famatinite (Cu$_3$SbS$_4$) by DFT (LDA) → mean atomic volume 19 Å^3/atom; vs expt.: volume = 19.49 Å³/atom (diffraction)
V2NP (R-3m) by PET-OMat-S (machine-learned potential) → mean atomic volume 11 Å^3/atom
ErAuH$_2$F$_2$ (R3m, No. 160) by PBE+D3(BJ) → mean atomic volume 15 Å^3/atom
AgCd (P$\bar{6}$m2, No. 187) by CHGNet 0.3.0 (machine-learned potential) → mean atomic volume 20 Å^3/atom; vs expt.: AgCd (Pm-3m): volume = 18.46 Å³/atom (diffraction)
Co$_2$InSb (P2$_1$, No. 4), [001] axis strained uniaxially by +1.5% by DFT (r2SCAN) → mean atomic volume 15 Å^3/atom
Mo3ReS7Te (#156) by rVV10 → mean atomic volume 19 Å^3/atom
YInN$_2$ (P$\bar{3}$m1, No. 164) by revTPSS → mean atomic volume 14 Å^3/atom
ZrTi$_6$PtSi$_8$ (Pm, No. 6) by DFT-PBEsol → mean atomic volume 15 Å^3/atom
Zn$_3$GeO$_4$ (R3m, No. 160), (0001) plane strained biaxially by +0.5% by vdW-DF2 → mean atomic volume 14 Å^3/atom
CoZnO$_2$ (P3m1, No. 156) by PET-OMat-S (machine-learned potential) → mean atomic volume 12 Å^3/atom
HfZrMo2Si2 (Pmc21), -1.6% biaxial strain in the (001) plane by DFT-PBEsol → mean atomic volume 16 Å^3/atom
R8 Si (R$\bar{3}$, No. 148), [0001] axis strained uniaxially by +0.5% by DFT (r2SCAN) → mean atomic volume 18 Å^3/atom; vs expt.: unstrained Si (Fd-3m): volume = 20.02 Å³/atom (298 K, diffraction)
HfZr$_3$O$_8$ (R$\bar{3}$m, No. 166) by DFT-PBE → mean atomic volume 11 Å^3/atom
In$_2$NAs (R3m, No. 160), (11$\bar{2}$0) plane strained biaxially by +3% by DFT-PBE → mean atomic volume 23 Å^3/atom
Ga$_3$Al$_2$N$_5$ (R3m, No. 160) by DFT (LDA) → mean atomic volume 11 Å^3/atom
In$_2$Ga$_2$SSe$_3$ (P3m1, No. 156), (0001) plane strained biaxially by -2% by PBE+D3(BJ) → mean atomic volume 25 Å^3/atom
body-centered cubic Nb by PBE+D3(BJ)-ATM+SOC → mean atomic volume 18 Å^3/atom; vs expt.: volume = 17.98 Å³/atom (diffraction)
beta-SnTe by rev-vdW-DF2 → mean atomic volume 34 Å^3/atom; vs expt.: volume = 31.45 Å³/atom (diffraction)
Mg$_3$S$_2$Se (I$\bar{4}$m2, No. 119) by DFT-PBEsol → mean atomic volume 24 Å^3/atom
Sn$_2$CGe (P$\bar{4}$m2, No. 115) by DFT (LDA) → mean atomic volume 21 Å^3/atom
GeSi3 (P3m1), -0.8% uniaxial strain along [0001] by MACE-MPA-0 (machine-learned potential) → mean atomic volume 21 Å^3/atom
Cs$_2$FCl (R$\bar{3}$m, No. 166), (0001) plane strained biaxially by +1.2% by DFT (r2SCAN) → mean atomic volume 34 Å^3/atom
InBBi$_2$ (R3m, No. 160) by DFT (r2SCAN) → mean atomic volume 27 Å^3/atom
LiVMo$_2$O$_8$ (C2/c, No. 15) by PBE+U → mean atomic volume 11 Å^3/atom
B2 AuZn by DFT-PBE → mean atomic volume 16 Å^3/atom; vs expt.: volume = 15.48 Å³/atom (diffraction)
cubic TiO$_2$ (Fm$\bar{3}$m, No. 225) by PET-MAD-S 1.6 (machine-learned potential) → mean atomic volume 9 Å^3/atom; vs expt.: TiO2 (P42/mnm): volume = 10.41 Å³/atom (diffraction)
PbGe (P6$_3$/mmc, No. 194), pressure: 4.5 GPa by DFT-PBE → mean atomic volume 25 Å^3/atom
CdMg$_5$O$_6$ (Cm, No. 8) by DFT-PBEsol → mean atomic volume 13 Å^3/atom
zinc blende InN, (001) plane strained biaxially by -0.8% by GFN1-xTB (tight binding) → mean atomic volume 17 Å^3/atom; vs expt.: unstrained InN (P63mc): volume = 15.39 Å³/atom (diffraction)
TaGe (F$\bar{4}$3m, No. 216) by LAK → mean atomic volume 26 Å^3/atom
RbZn$_2$AsSe (I$\bar{4}$m2, No. 119) by DFT (r2SCAN) → mean atomic volume 28 Å^3/atom
GaInSb$_2$ (C2/m, No. 12) by DFT (r2SCAN) → mean atomic volume 25 Å^3/atom